RbBe2MnCl8 (P-1) was studied in r2SCAN+U+rVV10, where its magnetic moment equals 0.33 Bohr magnetons per atom. Within DFT-r2SCAN, FePd3 (I4/mmm) is found to have a magnetic moment of 1.04 Bohr magnetons per atom. As measured, FePd3 (Pm-3m) has a saturation moment per atom of 1.09 μB (experimental moment per formula unit). Within DFT-r2SCAN, MgPtAuZn (F-43m) is found to have an unscreened plasma energy of the conduction electrons of 8.36 eV, an energy of the lowest plasmon mode of 14.91 eV, a plasmonic quality factor −ε1/ε2 at 633 nm of 1.6, a solar absorptance of an opaque sample of 21 %, a visible light transmittance of a 10 nm film of 40 % and a mean imaginary dielectric constant ε₂ due to interband transitions at wavelengths of 800 to 2500 nm of 22. Within DFT-r2SCAN, HfFe4In (F-43m) is found to have an average Bader charge of Hf of 1.41 e, an average Bader charge of Fe of -0.36 e and an average Bader charge of In of 0.02 e. Within DFT-r2SCAN, Ti2Ni2Ga (P4/mbm) is found to have a stiffness matrix element C11 of 250 GPa, a stiffness matrix element C12 of 128 GPa, a stiffness matrix element C13 of 121 GPa, a stiffness matrix element C33 of 241 GPa, a stiffness matrix element C44 of 82.3 GPa and a stiffness matrix element C66 of 84.8 GPa. Within DFT-r2SCAN, AlB (R3m) is found to have a mean imaginary dielectric constant ε₂ due to interband transitions at wavelengths of 800 to 2500 nm of 38. Mo2AlSi (P4mm) was studied in DFT-r2SCAN, where its nearest-neighbour bond length d(Mo–Si) equals 2.63 Å, its nearest-neighbour bond length d(Al–Si) equals 2.66 Å and its nearest-neighbour bond length d(Mo–Al) equals 2.67 Å. Within DFT-r2SCAN, NbMoRu (P4/nmm) is found to have a width of the hyperbolic region of 0.00 eV and a mean imaginary dielectric constant ε₂ due to interband transitions at wavelengths of 800 to 2500 nm of 54. Within DFT-r2SCAN, Sc2Zr (R32) is found to have a ħω_p of 2.31 eV, a square root of the mean-square Fermi velocity of 2.06 ×10⁵ m/s, a ρ0λ product of 20.9 ×10⁻¹⁶ Ω m², an ωp,min of 2.17 eV, a largest principal plasma frequency of 2.58 eV and a ρ0λ along the best axis of 18.5 ×10⁻¹⁶ Ω m². Na5EuTaP4 (Cc) was studied in DFT-r2SCAN, where its enthalpy of formation equals -0.79 eV per atom. Within DFT-r2SCAN, Ti2S3 (P-31c) is found to have a L* (CIELAB colour) of 63, a colour parameter a* of -5, a CIELAB b* of 3 and a chroma C* of 6. Within DFT-r2SCAN, AgIn3 (P4/mmm) is found to have an ε′(633 nm) of -38 and an imaginary part of the relative permittivity at 633 nm of 17. Within r2SCAN+rVV10, Nb2SiSe4 (P21/c) is found to have a CB effective mass mn* within the layers of 0.41 m0, a density of states effective mass for electrons of 1.0 m0, a conduction-band effective DOS at room temperature of 2.6e+19 cm^-3, a ΔE to next CB of 0.04 eV, a mh* of 0.85 m0 and a hole mass mh along the layers of 0.62 m0. Within r2SCAN+rVV10, MoO2F2 (Pmc21) is found to have an enthalpy of formation of -2.39 eV per atom. As measured, MoO2F2 (phase not stated) has a formation enthalpy of -1200 kJ/mol (298 K). Within DFT-r2SCAN, Sr6CaMg2 (C2/m) is found to have a cell volume per atom of 46.4 Å³ per atom. Within r2SCAN shifted to the HSE06 gap, Pb3O(OH)2I2 (C2/m) is found to have a long-wavelength refractive index of 2.19, an ε∞ of 4.80, a refractive index at 589 nm of 2.31, a birefringence in the long-wavelength limit of 0.242, a 589 nm birefringence of 0.312 and an Abbe value of 13. C10H10Cl6CoN2 (P-1) was studied in r2SCAN+rVV10, where its cell volume per atom equals 13.3 Å³ per atom. NiPd3Cu4 (P4/mmm) was studied in DFT-r2SCAN, where its R(450 nm) equals 58 %, its R(550 nm) equals 62 %, its R(633 nm) equals 65 % and its R(650 nm) equals 66 %. Tl4AtCl3 (Cmmm) was studied in r2SCAN+rVV10, where its average electron effective mass equals 0.37 m0. RhSi4P4 (P1) was studied in DFT-r2SCAN, where its partial DOS of Rh 4d states at EF per eV and Rh atom equals 0.69, its partial DOS of Si 3p states at EF per eV and Si atom equals 0.23 and its partial DOS of P 3p states at EF per eV and P atom equals 0.17. LaRh3C (Pm-3m) was studied in DFT-r2SCAN, where its DOS at the Fermi level equals 0.17 per eV per atom. Cu2AuGaS4 (I-42m) was studied in DFT-r2SCAN, where its electronic density of states N(EF) with SO coupling equals 0.73 per eV per atom. Ca3YRhO6 (R-3c) was studied in DFT-r2SCAN, where its main component Vzz of the EFG tensor at Ca equals -1.23 ×10²¹ V/m², its EFG asymmetry (Ca) equals 0.88, its unsigned quadrupole coupling constant (QCC) of Ca equals 1.22 MHz, its maximum calcium nuclear quadrupole resonance (NQR) frequency equals 0.239 MHz, its main component Vzz of the EFG tensor at Y equals -15.6 ×10²¹ V/m² and its EFG asymmetry (Y) equals 0.00. Ba2MgIn7 (P-4m2) was studied in DFT-r2SCAN, where its imaginary part of the interband dielectric function at 0.5 eV equals 38, its imaginary part of the interband dielectric function at 0.75 eV equals 26, its imaginary part of the interband dielectric function at 1 eV equals 29, its imaginary part of the interband dielectric function at 1.25 eV equals 25, its imaginary part of the interband dielectric function at 1.5 eV equals 27 and its imaginary part of the interband dielectric function at 2 eV equals 23.